Calculated properties

When ordered Sc0.8In0.2N [I4/m, #87] is calculated with HSE06 hybrid DFT, the theoretical band gap is 2.00 eV.
We ran HSE06 hybrid DFT on beta-SO3 and found that its theoretical band gap is 7.56 eV.
When Ir2Sn4GeSi [P21] is calculated with DFT-LDA, the theoretical band gap is 0.00 eV.
When ordered Hg0.5Zn0.5Se0.75S0.25 [C2, #5] is calculated with r2SCAN+rVV10, the theoretical band gap is 0.54 eV.
When Na3Li3BeS4 (sodium lithium beryllium sulfide) [P6_3mc, #186] is calculated with HSEsol, the theoretical band gap is 4.44 eV.
When βII-Li3VO4 is calculated with HSE06 hybrid DFT, the theoretical band gap is 5.75 eV. Experimentally, it has an optical gap of 3.87 eV (single crystal, UV-visible transmission edge).
When TeO2 [I4_1/a, #88] is calculated with HSE06 hybrid DFT, the theoretical band gap is 3.38 eV. In experiments on TeO2 (amorphous), the optical gap is 3.79 eV (bulk glass).
When La8Ga16O35Te [Cm] is calculated with r2SCANh, the theoretical band gap is 3.20 eV.
We ran r2SCAN+rVV10 on CaPtMoO6 [P312] and found that its theoretical band gap is 1.66 eV.
We ran rev-vdW-DF2 on Ge3As2Te6 [Cm, #8] and found that its theoretical band gap is 0.10 eV.
We ran r2SCAN meta-GGA on LuTa2C3 [Immm] and found that its theoretical band gap is 0.00 eV.
We ran BEEF-vdW on Zn2PtO4 (zinc platinum oxide) [Cm, #8] and found that its theoretical band gap is 1.42 eV.
We ran r2SCAN meta-GGA on EuCu11SiO4(PO4)3 [Cm, #8] and found that its theoretical band gap is 0.00 eV.
When CuHgZnAlTe4 [I-4, #82] is calculated with DD-r2SCANH with spin-orbit coupling, the theoretical band gap is 1.35 eV.
We ran HSE06 hybrid DFT on LiMo3Re3Te8 [R3] and found that its theoretical band gap is 1.12 eV.
When Sr12GdBi10Cu12ScS36 [Pm, #6] is calculated with HSE06 hybrid DFT, the theoretical band gap is 2.36 eV.
When SiSe2 [P2/c, #13] is calculated with HSE06 hybrid DFT, the theoretical band gap is 2.77 eV. In experiments on SiSe2 (phase not stated), the band gap is 2.4 eV.
We ran r2SCAN meta-GGA on TaW8 intermetallic [I4/mmm, #139] and found that its theoretical band gap is 0.00 eV.
When LiAlS2 (lithium aluminum sulfide) [R-3m, #166] is calculated with r2SCAN+rVV10, the theoretical band gap is 3.04 eV.
When Ac2S3 (actinium sulfide) [I-42d, #122] is calculated with HSE06 hybrid DFT, the theoretical band gap is 3.15 eV.
When NbGaSi (niobium gallium silicide) [Fdd2, #43] is calculated with r2SCAN+rVV10, the theoretical band gap is 0.00 eV.
We ran HSE06 hybrid DFT on CuIn3Se5 (copper indium selenide) [P1, #1] and found that its theoretical band gap is 1.19 eV. Measurements on CuIn3Se5 (phase not stated) find a band gap of 1.21 eV (ordered vacancy compound, depends on preparation).
We ran HSE06 hybrid DFT on BeS (beryllium sulfide) [Pnma, #62] and found that its theoretical band gap is 4.73 eV. Measurements on BeS (F-43m) find a band gap of 5.5 eV.
We ran r2SCAN+rVV10 on K6LiMg4AlSb2As4 [C222, #21] and found that its theoretical band gap is 1.59 eV.